Computed values

Crystal; Symmetry; Case; Functional; Volume [Å³ per atom]; lab value
rhombohedral KNbO3; R3m; -2% uniaxial strain along [11-20]; CHGNet 0.3.0 (machine-learned potential); 13.7; unstrained KNbO3 (P4mm): volume 12.98 Å³/atom (diffraction)